Formula; Space group; Case; Functional; Result; observed
BaMgF4; Cmc21; -; r2SCAN, at 300 K with vibrations; equilibrium volume at 300 K (r2SCAN + phonons) 14.77 Å^3/atom; volume = 14.43 Å³/atom (10 K, diffraction)
LiRhSnZr; F-43m, cubic; -; r2SCAN+rVV10; bulk modulus K 138 GPa; -
CoFe4Te4; Pmm2, orthorhombic; -; DFT-r2SCAN; bulk modulus K 37 GPa; -
CuMgZn; Imma, orthorhombic; -; DFT-r2SCAN; formation energy -0.21 eV per atom; -
GaN; -; temperature: 300; Boltzmann equation in the hybrid HSE06; "average lattice thermal conductivity at 300 K (HSE06) 235.1 W/mK; lowest directional lattice thermal conductivity at 300 K from the Boltzmann transport equation with HSE06 231.85 W/mK; lattice thermal conductivity anisotropy ratio κ_max/κ_min at 300 K (BTE, HSE06) 1.02; phonon ⟨Γ/ω⟩ at 300 K (HSE06, BTE) 0.18 %; ratio of coherences' conductivity κ_C to total lattice thermal conductivity at 300 K (Boltzmann equation, HSE06) 0.02 %"; thermal conductivity = 210 W/(m K) (300 K)
GeMg6O8; Fm-3m, cubic; -; DFT-HSE06; calculated band gap E_g 6.23 eV; -
AuGdO6Ti2; Pmc21, orthorhombic; -; DFT-r2SCAN; "maximum magnetic moment on an individual atom 6.87 Bohr magnetons; J_s 0.00 T; FM stabilisation energy against the most favourable competing order -1 meV per magnetic atom"; -
AsGeInS; R3m, rhombohedral; -; r2SCAN+rVV10; "shear modulus μ 21 GPa; Young modulus 52 GPa"; -